1. BaLaTe2 (R-3m), biaxially strained by +2% in the (0001) plane, cell otherwise fixed: r²SCAN (remark: without LO-TO splitting) maximum zone-center phonon frequency (no LO-TO splitting) 125 cm⁻¹
2. MnFe2Al (Fm-3m), in the MnFe2Ga lattice: DFT-LDA (remark: without LO-TO splitting) maximum zone-center phonon frequency (no LO-TO splitting) 389 cm⁻¹
3. Hf4RhZn (P4/mmm), biaxially strained by +1% in the (001) plane: r²SCAN atomic volume 19.2 A^3/atom
4. Ca4CoCuAg2N2 (I4/mmm): HSE lowest optical phonon frequency at Γ (imaginary shown as negative) 45.47 cm⁻¹
5. Zr2NbRuN4 (Pmm2): r²SCAN E_f -1.11 eV/atom
6. Pd3Pt5In4 (P-1): r²SCAN atomic volume 16.6 A^3/atom
7. CsKOsO4 (I-4): DD-RSH-CAM calculated bandgap 5.55 eV
8. Lu2Si2O7 (Fd-3m): r²SCAN (remark: without LO-TO splitting) maximum zone-center phonon frequency (no LO-TO splitting) 808 cm⁻¹
9. K2HfTaO6 (Fm-3m): GGA-PBEsol ν_VRH 0.258, polycrystalline longitudinal sound velocity 6.773 km/s, transverse sound velocity v_t of the polycrystalline aggregate 3.869 km/s, elastic Debye temperature θ_D 538.7 K
10. Na2Cu2ZrSe4 (C2/m), in the Na2Cu2ZrS4 lattice: HLE17 calculated bandgap 0.00 eV
11. YSeF (yttrium fluoroselenide) (P-6m2): PET-MAD-S 1.6+D3(BJ) (machine-learned potential) Γ-point frequency of the computational cell's topmost phonon branch 373.7 cm⁻¹
12. ordered TiSi0.5Ge0.5 (Pmmm): BEEF-vdW E_f -0.45 eV/atom
13. CdZn2SSe2 (Cm): GGA-PBEsol E_f -0.67 eV/atom
14. YSc2In3N6 (P-3m1): PET-OMat-S (machine-learned potential) lowest optical phonon frequency at Γ (imaginary shown as negative) 66.43 cm⁻¹, isotropic average of the lattice thermal conductivity tensor at room temperature 5.565 W/mK, κ_lat ⊥ c at room temperature 5.777 W/mK, c-axis lattice thermal conductivity at room temperature 5.141 W/mK, isotopically pure lattice thermal conductivity κ_pure at room temperature, averaged over x, y and z 5.567 W/mK
15. HfZrNiS4 (Cm): HISS calculated lowest direct bandgap 1.184 eV
16. CdMg3TeSSe2 (Amm2): r²SCAN reciprocal of the direction-averaged inverse hole effective mass 0.402 m_0
17. ordered AlAs0.5Sb0.5 (P-4m2), biaxially strained by +2.4% in the (001) plane: WC calculated lowest direct bandgap 0.592 eV
18. Rh5Au4 (I4/mmm): GGA-PBEsol atomic volume 15.1 A^3/atom
19. Mo2TaVC4 (R-3m): DFT-LDA (remark: doubtful: it includes the strain energy of another functional's geometry) E_f -0.24 eV/atom
20. SrPtAuZn (R3m): HSE calculated bandgap 0.00 eV
21. Fe2Co2NiPt3 (Fmmm): GGA-PBEsol ρ 14.36 g/cm^3, nearest-neighbor distance averaged over all atoms 2.609 Å, cell parameter a 7.362 Å, length of lattice vector b 7.399 Å, unit-cell edge length c 7.419 Å, average bond length from Ni to its 12 closest atoms 2.614 Å
22. HRhS2 (Pmn2_1), biaxially strained by +2% in the (010) plane, cell otherwise fixed: r²SCAN+D3(BJ) calculated lowest direct bandgap 0.647 eV
23. ordered AgInZrTe0.5Se2.5 (Pm): AM05 reciprocal of the direction-averaged inverse hole effective mass 0.426 m_0
24. ordered Sn0.25Si0.75 (P-4m2), at 0.5 gigapascals: PBEsol+SOC atomic volume 23.2 A^3/atom
25. ordered Hg0.4Zn0.6S0.6Se0.4 (R3m): GGA-PBEsol G_Hill 22.30 GPa, VRH Young's modulus 59.80 GPa, C11 87.33 GPa, C12 46.20 GPa, C13 44.80 GPa, C33 122.7 GPa
26. Be2Mg2OTe3 (P-4m2): r²SCAN E_f -0.76 eV/atom
27. tetragonal STO (I4/mcm): r²SCAN (remark: without LO-TO splitting) maximum zone-center phonon frequency (no LO-TO splitting) 835 cm⁻¹; vs experimental value: SrTiO3 (cubic perovskite, Pm-3m): highest zone-centre phonon = 546.1 cm⁻¹ (single crystal, 300 K, FTIR reflectivity)
28. BeCd2S2Se (Imm2): GGA-PBEsol effective mass of electrons 0.16 m_0
29. Ti6GaSb (Pm-3): GGA-PBEsol (remark: doubtful) ρ(300 K) 103.8 μΩ-cm
30. NaAlTe2 (R-3m): HSE calculated bandgap 0.88 eV
31. Ti6O (P-31m), +2% [11-20] uniaxial strain: PBEsol+DMFT highest long-lived on-site d-electron moment in the paramagnetic (PM) phase 0.122 μ_B, instantaneous d-shell moment (maximum over sites) 1.653 μ_B, ratio of the quasiparticle effective mass to the band mass 1.251
32. GaPS2TeSe (P1): B3LYP calculated lowest direct bandgap 2.979 eV